According to r²SCAN+rVV10, rhombohedral GeSb2Te4 (R3m) has an interlayer sliding barrier of 2.80 meV Å⁻² and an energy barrier for interlayer sliding at the more resistant gap if two exist of 2.80 meV Å⁻².
At the r2SCAN level, Ni7Rh3 (C2/m) shows a total magnetic moment per atom of 0.88 μB per atom.
According to r2SCAN, the (130) face of orthorhombic Bi2Sr3O (Pbam) has a surface energy of 0.56 J/m2.
According to HSE06, cubic TiAg3KSe4 (P-43m) has a theoretical band gap E_g of 2.19 eV.
According to HSE06, SrGa2O4 (Ama2) has a total magnetic moment per atom of 0.00 μB per atom.
According to r²SCAN+rVV10, tetragonal Sn2CsBr5 (I4/mcm) has a formation energy of -1.18 eV/atom.
At the PBEsol level, tetragonal Ag2Lu (I4/mmm) shows a formation energy of -0.34 eV/atom.
At the r2SCAN level, cubic La3SbI3 (I4132) shows an atomic volume of 38.9 Å3/atom. Experimentally, La3SbI3 (I4132) has a volume of 37.27 Å³/atom (diffraction).
According to r2SCAN, the (10-17) face of rhombohedral Tm2GeTe (R-3m) has a surface energy of 0.85 J/m2.
According to r2SCAN, cubic SnZrCu2 (Fm-3m) has a formation energy of -0.17 eV/atom.
At the r²SCAN+U level, hexagonal Cr5N6 (P63/mcm) shows a total magnetic moment per atom of 0.00 μB per atom.
According to PBEsol, Y6Co2In (Immm) has a total magnetic moment per atom of 0.00 μB per atom.